First-principles data

GGA-PBEsol gives TaHfN2 (space group No. 187) a lowest optical phonon at the zone centre (negative if imaginary) of 116.6 cm⁻¹, a resistivity from phonons at 300 K (in the basal plane) of 30.81 μΩ cm, a resistivity from phonons at 300 K (along c) of 13.41 μΩ cm, an electron-phonon coupling constant λ of 0.419 and an electrons' mean free path at 300 K of 6.785 nm.
optB88-vdW predicts that Ti (space group P6/mmm) has a volume of 16.8 Å³/atom. In experiments on Ti (P63/mmc), the volume is 17.64 Å³/atom (diffraction).
rSCAN gives K3RbF4 (space group No. 221) an energy of mixing from KF and RbF in the Fm-3m structure of 12.76 meV/atom.
r²SCAN gives RhRu3 (space group No. 221) (remark: doubtful) an energy of mixing from Rh and Ru in the Fm-3m structure of -8.992 meV/atom.